Calculations on PtAuAg2Zn4 (Pmmm) with GGA-PBE yield a calculated band-gap energy of 0.00 eV.

Calculations on wolframite-type ScNbO4 (No. 13) with HSEsol yield a calculated band-gap energy of 5.12 eV. Experiment gives it a band gap of 4.8 eV (monoclinic wolframite-type, powder, UV-vis diffuse reflectance).

With GGA-PBEsol, we obtain for CuCo2CrO4 (No. 12) (-1% biaxial strain in the (001) plane) a calculated band-gap energy of 0.00 eV.

With mBJ, we obtain for wurtzite-derived MgGeN2 a calculated band-gap energy of 4.31 eV. As measured, MgGeN2 (Pna21) has a band gap of 4.28 eV (film, optical transmittance).

Calculations on B1 AgCl (-1% biaxial strain in the (001) plane) with DFT-LDA yield a calculated band-gap energy of 0.57 eV. As measured, unstrained AgCl (Fm-3m) has a band gap of 3.2 eV (298 K).

With HSE06@PBE, we obtain for rock salt ZnO a calculated band-gap energy of 2.71 eV. Experimentally, ZnO (P63mc) has a band gap of 3.2 eV (bulk).

Calculations on cubic CaZrO3 with HSE06@PBE yield a calculated band-gap energy of 5.20 eV.

With GW (G₀W₀@PBE), we obtain for Al2PSb (No. 160) a calculated band-gap energy of 1.22 eV.

With B3LYP, we obtain for HfTiO4 (C2) (+2% biaxial strain in the (001) plane, other dimensions held) a calculated band-gap energy of 4.51 eV. In experiments on HfTiO4 (orthorhombic, Pbcn), the optical gap is 3.42 eV (nanostructure, nanocrystalline sputtered film, allowed indirect transition, optical transmission).

Calculations on rock salt BaS (No. 225) with DFT-LDA yield a calculated band-gap energy of 2.05 eV. As measured, it has a band gap of 3.78 eV (rock salt, indirect).

With mBJ, we obtain for Zn5S3Se2 (R3m) a calculated band-gap energy of 3.12 eV.

Calculations on ZrTiAs2 (No. 187) (P-6m2 order with 9% unlike pairs) with BLYP yield a calculated band-gap energy of 0.00 eV.

With DFT-LDA, we obtain for CoCuAl (Imma) (at 12 GPa) a calculated band-gap energy of 0.00 eV.

Calculations on TlAlAs2 (No. 123) (at 1.5 GPa) with r²SCAN yield a calculated band-gap energy of 0.00 eV.

Calculations on Al3Ni2 (No. 166) (-1% uniaxial strain along [0001]) with GGA-PBE yield a calculated band-gap energy of 0.00 eV.

Calculations on In2AlP2As (Imm2) (-2% uniaxial strain along [010]) with GGA-PBE yield a calculated band-gap energy of 1.06 eV.